Computed values

| crystal | symmetry | system | method | remark | result | experimental value |
|---|---|---|---|---|---|---|
| BaSrAg$_{2}$Ga$_{2}$ | P$\bar{3}$m1, #164 | - | r2SCAN+SOC | - | density of states within about 0.2 eV of the Fermi level 0.856 states/eV per atom | - |
| In$_{3}$Ga$_{2}$Al$_{2}$P$_{7}$ | I$\bar{4}$m2, #119 | - | PET-MAD-S 1.6+D3(BJ) (machine-learned potential) | - | lowest optical phonon at the zone centre (negative if imaginary) 49.69 cm⁻¹; mean lattice thermal conductivity at 300 K 26.49 W/(m K); lattice thermal conductivity across the c axis at 300 K 32.16 W/(m K); mean lattice thermal conductivity at 300 K with a single isotope of each element 26.82 W/(m K) | - |
| Lu$_{2}$GeMoO$_{8}$ | I$\bar{4}$, #82 | - | PET-MAD-S 1.6 (machine-learned potential) | - | shear modulus (Hill average) 39.28 GPa; Young's modulus (Hill average) 108.6 GPa; elastic constant C11 271.8 GPa; elastic constant C12 137.9 GPa; elastic constant C13 87.40 GPa; elastic constant C33 232.0 GPa | - |
| ordered Fe$_{3}$Sn$_{0.5}$Si$_{0.5}$ | P4/mmm, #123 | - | PBEsol | - | transverse speed of sound in a polycrystal 2.994 km/s; elastic Debye temperature 439.7 K | - |
| cadmium hafnate | R$\bar{3}$, #148 | - | HSE06 | - | calculated band gap 4.57 eV | - |
| SrYRu2Si2 | P4mm | on the lattice of LaYRu2Si2 | PBEsol | - | resistivity from phonons at 300 K (in the basal plane) 73.47 μΩ cm; resistivity from phonons at 300 K (along c) 53.85 μΩ cm; electron-phonon coupling constant λ 0.414; electrons' mean free path at 300 K 2.881 nm | - |
| ordered Ga$_{0.25}$Al$_{0.75}$N | Amm2, #38 | +2% uniaxial strain parallel to [100] | DD-RSH-CAM | - | calculated band gap 5.22 eV | Ga0.25Al0.75N (alloy, wurtzite, P63mc): band gap 5.25 eV (film, 300 K, deep-UV photoluminescence) |
| TiAu | P4/mmm, #123 | - | SCAN | doubtful: it relaxed to a cell whose proportions differ from the given one's by over 8% | volume 16.4 Å³/atom | TiAu (Pm-3m): volume 17.23 Å³/atom (diffraction) |